Calculated properties

According to r2SCAN, La4NdO3 in P63/mmc has a V/N of 23 Å³/atom.

According to r2SCAN+U, LaGd2AcCu2TiO10 in P21 has a V/N of 13 Å³/atom.

At the r2SCAN level, MgAuGa in Pnma shows a V/N of 18 Å³/atom. When MgAuGa (P-62m) is measured, the volume is 17.62 Å³/atom (296 K, diffraction).

At the r2SCAN level, SnTa2MoSe3S3 in P3m1 shows a V/N of 21 Å³/atom.